First-principles data

PET-OMat-S (machine-learned potential) gives Hf3Si2 in P4/mbm (+1% biaxial strain in the (001) plane) an average volume per atom of 18.3 Å3/atom.

MACE-MPA-0 (machine-learned potential) predicts that Li2AlIrO4 in P2/m (+2% biaxial strain in the (100) plane) has an average volume per atom of 9.3 Å3/atom.

optB88-vdW gives AsNbZr in I4/mmm an average volume per atom of 18.7 Å3/atom.

BEEF-vdW gives Se4SiSn in P-1 an average volume per atom of 26.7 Å3/atom.

r²SCAN gives AlAu2BaGe in F222 an average volume per atom of 23.1 Å3/atom.

N12 predicts that Al2Hf2Mo3Ta in C2 has an average volume per atom of 16.7 Å3/atom.

r²SCAN+SOC gives InTiZr4 in P4/mmm an average volume per atom of 22.0 Å3/atom.

GFN1-xTB (tight binding) gives Al3AsP2 in P3m1 an average volume per atom of 21.5 Å3/atom.

optB88-vdW gives MgAs2O6 in C2/m an average volume per atom of 12.4 Å3/atom.

OFR2 gives ZrZn2Sb in I-4m2 an average volume per atom of 18.2 Å3/atom.

PET-MAD-S 1.6 (machine-learned potential) predicts that Bi2GaIn5P4 in P3m1 has an average volume per atom of 28.5 Å3/atom.

SevenNet-l3i5 (machine-learned potential) gives Bi2Mg4NaSb in P4/mmm an average volume per atom of 31.1 Å3/atom.

Experimentally, unstrained Mn (I-43m) has a volume of 12.21 Å³/atom (298 K, diffraction). MEAM (force field) gives Mn in R-3m (-1% biaxial strain in the (0001) plane) an average volume per atom of 12.4 Å3/atom.

BEEF-vdW gives Cd4SSe4Sn in R3m an average volume per atom of 24.5 Å3/atom.

r²SCAN predicts that Ta3ZrC4 in P-6m2 has an average volume per atom of 11.5 Å3/atom.

MACE-MPA-0 (machine-learned potential) predicts that GaIn3P2Sb2 in C2 (+1% biaxial strain in the (100) plane) has an average volume per atom of 29.4 Å3/atom.

PBEsol predicts that Ge5Si in I-4m2 (+1.6% biaxial strain in the (001) plane) has an average volume per atom of 22.7 Å3/atom.

SOGGA11 predicts that AsZr2 in I4/mmm (at 8 GPa) has an average volume per atom of 18.8 Å3/atom.

In experiments on Ni3Sn (Pm-3m), the volume is 13.03 Å³/atom (diffraction). r²SCAN predicts that L12 Ni3Sn in Pm-3m has an average volume per atom of 12.5 Å3/atom.

MS-B86bl predicts that Nb2Pd in P4/nmm has an average volume per atom of 16.9 Å3/atom.

PBEsol predicts that GeHf2C3 in P3m1 has an average volume per atom of 14.4 Å3/atom.

PET-OMat-S+D3(BJ) (machine-learned potential) predicts that SrLi2GeS2Se2 in C2 (+2% biaxial strain in the (001) plane) has an average volume per atom of 22.4 Å3/atom.

Measurements on In2S3 (R-3c) find a volume of 21.83 Å³/atom (diffraction). r²SCAN+D3(BJ) predicts that In2S3 in C2/m has an average volume per atom of 27.0 Å3/atom.

N12 predicts that PtTa5 in C2/m (+0.75% biaxial strain in the (100) plane) has an average volume per atom of 17.3 Å3/atom.